First-principles data

LuGaO3 in P6_3cm, hexagonal, temperature: 300, mass of: Ga, mass: 114.8 by Boltzmann equation in the hybrid HSE06, with Ga's mass set to 114.8 => proportion of lattice thermal conductivity due to interband phonon tunnelling at room temperature (Boltzmann transport, HSE06, modified mass for one element) 5.00 %, 4ph share of the total scattering rate of heat-carrying phonons at room temperature (HSE06 phonon BTE, mass substitution on one element) 3.0 %, 50% heat accumulation mean free path Λ_50 at room temperature from the Boltzmann transport equation (HSE06, mass substitution on one element) 133.1 nm, κ_lat(300 K) along the a axis from the BTE with HSE06 force constants and mass substitution on one element 12.06 W/m·K, κ_L along b at room temperature (BTE, HSE06, one element's mass modified) 12.06 W/m·K, c-axis κ_L at room temperature (HSE06, phonon BTE, one element's mass modified) 15.44 W/m·K
BaCu8Mg2V6O26 in Pm, monoclinic by harmonic phonons (r²SCAN+U, with PBEsol+U's Born charges) => lowest optical phonon frequency at Γ from r2SCAN+U (negative if imaginary) -28 1/cm, highest Γ-point phonon frequency without LO-TO splitting (r2SCAN+U) 970 1/cm, minimum phonon frequency over cell-doubling q-points calculated with r2SCAN+U (negative values indicate imaginary modes) -31 1/cm, lowest phonon frequency ω_min in r2SCAN+U (negative if imaginary, otherwise set to 0) -31 1/cm, phonon ω_max (r2SCAN+U) 1003 1/cm
Li2BaPb3 in P6/mmm, hexagonal by DFT (PBEsol) => bulk elastic modulus 32 GPa
Si2TeSe2 in Cc, monoclinic by derived from AMSET without the carriers' screening of phonons (r²SCAN's bands fitted to HSE06's, with spin-orbit coupling), and from the phonons' Boltzmann equation (r²SCAN+rVV10) => peak p-type ZT at 600 K with the lattice thermal conductivity scaled from 300 K 0.74
AgCdGaTe3 in Cc, monoclinic by DFT (r2SCAN) => average volume per atom 32 Å³/atom
CrBr3 in P63/mcm, (10-10) surface by r²SCAN+U+rVV10 => specific surface energy 0.1 J/m^2
Cu2CdSiTe3S in Cm by r²SCANh => optical dielectric constant 8.56, lowest zone-center optical phonon frequency 49 1/cm, highest optical phonon frequency for q → 0 including the nonanalytic term 465 1/cm
TiCo3Ga2 in P-3m1, trigonal, (10-12) surface plane by DFT (r2SCAN) => work function φ 3.7 eV
ErZn2 in Imma, orthorhombic, wavelength: 555, thickness: 200 by DFT (PBEsol) => b* color value (+ yellow, − blue) 8, C* 8, solar absorptance of a flat surface 38 %, visible light transmittance of a film 200 nm thick 0.00 %, width of the energy window where the principal components of Re ε differ in sign 0.00 eV, reflectance difference between polarizations at 555 nm 23 points
YPS in Pnma, orthorhombic by DFT (r2SCAN) => bulk elastic modulus 85 GPa
Y12Ni6In in Im-3, cubic, (411) surface plane by DFT (r2SCAN) => work function φ 3.0 eV
BI3 (boron iodide) in P6_3/m, hexagonal by rev-vdW-DF2 => average volume per atom 38 Å³/atom [measured: volume 38.96 Å³/atom (diffraction)]
RhGa2Si2 in C2/m, monoclinic by DFT (r2SCAN) => net magnetic moment μ 0.0 μ_B/atom
DyFe5B2 in Immm, orthorhombic by DFT (r2SCAN) => formation energy -0.2 eV per atom
LaCuAl6 in P4/mmm, tetragonal by phonons alone in r²SCAN, at 300 K => r2SCAN electron mean free path at room temperature, including any spin-orbit correction 11.6 nm, phonon-limited electrical resistivity at room temperature 22.93 micro-ohm cm
Ca4Fe9O17 in P1, triclinic by r²SCAN+U+rVV10 => max. atomic moment 3.96 Bohr magnetons, magnetic polarization J 0.47 T, unsigned degree of spin polarisation at E_F 100 %, lowest energy among non-FM spin configurations, referenced to FM -99 meV per magnetic atom
K2Ti4O9 (potassium tetratitanate) in C2/m, monoclinic by DFT (r2SCAN) => lattice contribution to the thermal conductivity at room temperature, maximized over direction (Boltzmann equation, r2SCAN functional) 4.22 W/m·K
CuPt-ordered GaAlAs2 by HSE06, on the structure from r²SCAN+rVV10, of the electrons alone, at long wavelengths => Δn (HSE06) 0.012, refractive index n (HSE06) 3.060
Sc2IrO6 in P4_2/mnm, tetragonal, temperature: 300 by Boltzmann equation in PET-OMat, on a structure that the potential relaxed and DFT didn't (remark: without scattering by spins) => κ_lat along the b axis at room temperature from the phonon Boltzmann equation with a machine-learned potential 10.51 W/m·K, c-axis phonon thermal conductivity κ_ph at room temperature (Boltzmann transport equation, MLFF) 11.51 W/m·K
Nd2Cu2Tl in Cmmm, no spin by DFT (r2SCAN) => formation energy -0.3 eV per atom
Y5CdTe4 in I4/m by r²SCAN, intrinsic part, bands filled at 300 K => r2SCAN spin Hall conductivity with spin polarization parallel to the spin current 31 ħ/e S/cm, spin Hall conductivity (r2SCAN) -183 ħ/e S/cm
α-BiBO by DFT (r2SCAN) => hydrostatic charge constant (d_h) 25.7 pC/N, lowest principal piezoelectric d coefficient (E ∥ polar axis) -17.5 pC/N, max. piezoelectric shear coefficient d_shear 48.0 pC/N, k²_max (thickness-shear mode) 32.7 %, piezoelectric sensing figure of merit of a clamped film 11.65 GV/m
K2InSb in Cmcm, orthorhombic, (112) surface plane by DFT (r2SCAN) (remark: perhaps lowered by a distortion) => specific surface energy 0.1 J/m^2
Ba3CaPd in Cm by DFT-LDA => G 9 GPa, modulus of elasticity 22 GPa